When In3GaAl2As6 [Cm] (+2.4% biaxial strain in the (001) plane, other dimensions held) is calculated with PBEsol, the median energy of the optical transitions is 2.928 eV, the energy relative to the unstrained cell is 12.25 meV/atom and the mean in-plane stress, positive in tension is 3.192 GPa.
When CoPdNi4 [Pm, no. 6] is calculated with PBEsol, the mean distance from the Pd site to its 12 nearest neighbours is 2.539 Å.
We ran r²SCAN on SrHg2InBi [C2/m, no. 12] (-1% biaxial strain in the (010) plane) and found that its energy relative to the unstrained cell is 0.950 meV/atom and its mean in-plane stress, positive in tension is -0.539 GPa.
When ethanenitrile (C2H3N) [P21/c, no. 14] (at 3 GPa) is calculated with HSE06+D3(BJ), the calculated band gap is 7.86 eV.
When Sc4AuCu2Ga [R-3m, no. 166] is calculated with r2SCAN+SOC, the formation energy is -0.57 eV/atom.
When Hg4ZnSeTe4 [I-4m2, no. 119] (+1% biaxial strain in the (001) plane) is calculated with SOGGA, the volume is 31.8 Å³/atom.
We ran PBEsol on Rh10SnGe5 [Pm, no. 6] (-3% biaxial strain in the (001) plane) and found that its volume is 13.9 Å³/atom.
When Y2S2Te [Immm] is calculated with HSE06, the calculated band gap is 2.62 eV.
When Co2Se3 [R-3] is calculated with HSE06, the net magnetic moment is 0.25 μB/atom.
We ran r²SCAN on Ir4Rh5Ni [P4/mmm, no. 123] (-1.5% uniaxial strain along [001], other dimensions held) and found that its density of states within about 0.2 eV of the Fermi level is 1.159 states/eV per atom, its energy relative to the unstrained cell is 4.600 meV/atom and its uniaxial stress, positive in tension is -7.235 GPa.
When PbSiN2 [I-42d, no. 122] is calculated with r²SCAN, the calculated smallest direct gap is 1.138 eV.
We ran LDA on Ge4SSe3 [Pm, no. 6] (+2% uniaxial strain along [010]) and found that its mean electron effective mass is 0.25 m_e.
When CeAuOS [Cmme] is calculated with SevenNet-0 (machine-learned potential), the shear modulus (Hill average) is 26.99 GPa, the Young's modulus (Hill average) is 71.75 GPa, the Poisson's ratio (Hill average) is 0.329, the longitudinal speed of sound in a polycrystal is 3.481 km/s, the transverse speed of sound in a polycrystal is 1.758 km/s and the elastic Debye temperature is 222.6 K.
We ran r²SCAN on SrNbF6 [Fm-3m, no. 225] (-1.2% uniaxial strain along [110]) and found that its reflectance at 589 nm is 2.752 %, its refractive index at 589 nm is 1.398, its extinction coefficient at 589 nm is 0.002, its refractive index at 193 nm is 1.727 and its extinction coefficient at 193 nm is 0.005.
We ran HSEsol on silver disilicate (Ag6Si2O7) [P2/c, no. 13] and found that its calculated smallest direct gap is 1.690 eV.
We ran PBEsol on VNi5Cu2 [I4/mmm, no. 139] (+2.4% biaxial strain in the (001) plane) and found that its density of states within about 0.2 eV of the Fermi level is 0.643 states/eV per atom, its energy relative to the unstrained cell is 7.371 meV/atom and its mean in-plane stress, positive in tension is 4.421 GPa.
When Mg3Pd2Zn [Cmmm, no. 65] is calculated with PBEsol, the formation energy is -0.51 eV/atom.
When TiCoB2 [P21/c, no. 14] is calculated with PET-OMat-S (machine-learned potential), the formation energy is -0.56 eV/atom.
When manganese disulphide (MnS2) [P63mc, no. 186] (-3.6% biaxial strain in the (0001) plane) is calculated with r2SCAN+rVV10, the volume is 17.6 Å³/atom. Measurements on unstrained MnS2 (Pa-3) find a volume of 18.76 Å³/atom (diffraction).
We ran PBEsol on LiBaCoH6 [F-43m, no. 216] and found that its static dielectric constant is 39.0.
When SnGeSc4S8 [R3m, no. 160] is calculated with HSE06, the calculated smallest direct gap is 1.777 eV and the hole mass (harmonic mean over directions) is 0.802 m_e.
We ran GLLB-SC on C10H6Tl2F4N4 [C2/m, no. 12] and found that its calculated smallest direct gap is 2.688 eV.
When IrPtNi4Si6 [Pmm2, no. 25] is calculated with r²SCAN, the density of states within about 0.4 eV of the Fermi level is 0.227 states/eV per atom.
We ran r2SCAN+D3(BJ) on C12H14Cl2P2O8 [P-1, no. 2] (remark: doubtful) and found that its hole mass (harmonic mean over directions) is 3.218 m_e.